[PBEsol] monoclinic scandium tantalate (space group #14): bulk modulus B = 208 GPa
[r2SCAN] monoclinic Lu₂C₃N₆ (space group #12): bulk modulus B = 120 GPa
[LC-ωPBE] monoclinic Cs₃RbAg₂Bi₂ (space group #6): bulk modulus B = 15 GPa
[rVV10] rhombohedral Sn₃SSe₅ (space group #146): bulk modulus B = 35 GPa
[PET-MAD-S 1.6 (machine-learned potential)] tetragonal YScRuAg (space group #99): bulk modulus B = 84 GPa
[PBEsol] Cs3TaS2Po2 (space group Fmm2): bulk modulus B = 12 GPa
[EAM (force field)] orthorhombic MoPt₅ (space group #65): bulk modulus B = 246 GPa
[PBEsol] monoclinic CdHgZn₂Se₄ (space group #8): bulk modulus B = 57 GPa
[PBEsol] tetragonal lithium zinc phosphate (space group #82): bulk modulus B = 66 GPa
[Stillinger-Weber (force field)] trigonal Cd₄Zn₂Se₅Te (space group #156): bulk modulus B = 57 GPa
[rVV10] trigonal ZrMo₃S₅Te₃ (space group #156): bulk modulus B = 47 GPa
[MACE-MPA-0 (machine-learned potential)] monoclinic Ag₃SbTe₄ (space group #12): bulk modulus B = 39 GPa
[PET-OMAD-S (machine-learned potential)] HfZrZn2Cu2Al2 (space group P-4m2): bulk modulus B = 117 GPa
[PBEsol] tetragonal Y₃ScIr₄ (space group #123): bulk modulus B = 153 GPa
[SevenNet-0 (machine-learned potential)] trigonal BaTlO₆I (space group #149): bulk modulus B = 72 GPa
[rigid-ion Morse (force field)] Ba2SrO3 (space group Immm): bulk modulus B = 62 GPa
[r2SCAN] trigonal SrScZn₂Ga₂ (space group #164): bulk modulus B = 62 GPa
[SevenNet-l3i5 (machine-learned potential)] monoclinic In₆SbPTe₄ (space group #12): bulk modulus B = 43 GPa
[PBEsol] CaAu2Ga3 (space group P6/mmm): bulk modulus B = 83 GPa
[r2SCAN] tetragonal SnTiO₃ (space group #99): bulk modulus B = 77 GPa; vs measured: SnTiO3 (R-3): bulk modulus = 23 GPa (synchrotron powder diffraction in a diamond anvil cell to 19 GPa)
[MACE-MPA-0 (machine-learned potential)] orthorhombic Fe₃PtMn₂ (space group #65): bulk modulus B = 120 GPa
[PET-MAD-S 1.6 (machine-learned potential)] orthorhombic Ra₂Cu₄AsP₃ (space group #38): bulk modulus B = 55 GPa
[PBEsol] trigonal Pb₂Sn₂ZnTe₅ (space group #156): bulk modulus B = 40 GPa
[HSE06] tetragonal Mo₂RuNi (space group #123): bulk modulus B = 292 GPa